Calculated properties

Calculations on hexagonal ZrMoSe$_{4}$ in P-6m2 (pressurized to 6 GPa) with rev-vdW-DF2 yield a volume of 20.4 Å³/atom.
With SevenNet-0 (machine-learned potential), we obtain for rhombohedral Ga$_{4}$C$_{3}$ in R-3m a volume of 12.9 Å³/atom.
Calculations on cubic perovskite lanthanum titanium trioxide (pressurized to 4 GPa) with PBE+rVV10L yield a volume of 12.0 Å³/atom. When LaTiO3 (Pm-3m) at ambient pressure is measured, the volume is 12.05 Å³/atom (diffraction).
Calculations on trigonal Rh$_{3}$Si$_{2}$ in P-3m1 ((0001) in-plane biaxial strain of -2%) with LAK yield a volume of 14.2 Å³/atom.